At the HSE06 level, TiZn2Si (P4/mmm) shows a θD from the mean sound velocity of 497.9 K. According to HSE06, Ge13C (I-4m2, no. 119) ((001)-plane biaxial strain: +2%) has a volume of 21.7 Å^3/atom. At the HSE06 level, Ga3AlInBi3Sb2 (P1, no. 1) shows a volume of 31.9 Å^3/atom. According to SevenNet-0 (machine-learned potential), La7Tl (Fm-3m) has a bulk elastic modulus of 28 GPa. According to rMS-RPBEl, LuTi2Ga4 (I4/mmm, no. 139) (uniaxial [001] strain of +1.2%) has a near-Fermi-level density of states (DOS, window half-width ≈ 0.2 eV) of 0.785 states/eV per atom, a strain energy of 1.320 meV per atom and a uniaxial stress (+ tensile, − compressive) of 1.974 GPa. According to rVV10, SnZr3STe7 (P3m1) (-3.6% biaxial strain in the (0001) plane) has a volume of 29.7 Å^3/atom. At the PBEsol level, Ag2ZnF4 (I-4, no. 82) shows a CBM effective mass of 0.55 mₑ. According to LDA, CsAgSnCl6 (P312, no. 149) has a bulk elastic modulus of 19 GPa. At the rigid-ion Morse (force field) level, Mg2SnSiO6 (C2/m, no. 12) shows a G_VRH of 48.82 GPa, a Hill-averaged Young's modulus of 133.6 GPa, a maximum phonon frequency at Γ (simulation cell) of 847.5 cm-1, a Poisson's ratio νH in the Hill approximation of 0.368, a vL (polycrystal) of 6.910 km s⁻¹ and an aggregate shear-wave velocity VS of 3.154 km s⁻¹. According to r2SCAN+rVV10, Nb2Co (I4/mcm, no. 140) has a theoretical band gap Eg of 0.00 eV. At the PBEsol level, Hf2InC (R3m, no. 160) shows a formation energy from the elements of -0.75 eV/atom. According to r2SCAN, cristobalite-type AlPO4 (I-4, no. 82) (uniaxial [100] strain of +1.5%) has a volume of 15.7 Å^3/atom. In the lab, unstrained AlPO4 (P3121) shows a volume of 12.86 Å³/atom (diffraction).